First-principles data

Compound	Symmetry	measured	Functional	Result
AlSiCN	R3m	-	r2SCAN+D4	V/N 10.3 Å³ per atom
NbTeCl3	C2	-	HSE06	theoretical Eg^dir 1.87 eV
CuHg	Pnma	-	r2SCAN	D_calc 13.18 g/cm^3; E_compound − E_competing phases 180 meV atom⁻¹; cohesion energy 1.99 eV per atom; DOS at the Fermi level 0.30 per eV per atom
BaTeO3	Pnma	-	r2SCAN	min. optical phonon freq. -51 1/cm
IrSBr	Pmmn	-	HSE06	theoretical energy gap 1.12 eV
TiGeTe₆	C2/m	-	HSE06	theoretical energy gap 0.00 eV
BaCuScTe₃	Cmcm	-	derived from a calculation of effective masses (r2SCAN on HSE06+D3's structure, without spin-orbit coupling)	r2SCAN contrast between electron and hole directions 1.3
NaBeN	P6₃/mmc	-	r2SCAN	heat of formation -0.66 eV per atom
enargite Cu₃AsS₄	-	formation enthalpy -172.2 kJ/mol (powder, 298 K, EMF)	HSE06	heat of formation -0.31 eV per atom
K2PdBr6	Fm-3m	-	HSE06	theoretical Eg^dir 1.22 eV
ScIrGe	Pnma	-	r2SCAN	V/N 16.7 Å³ per atom
W₂MoS₆	Cm	-	r2SCAN+D4, averaged at 300 K	mean hole effective mass mh* 0.79 mₑ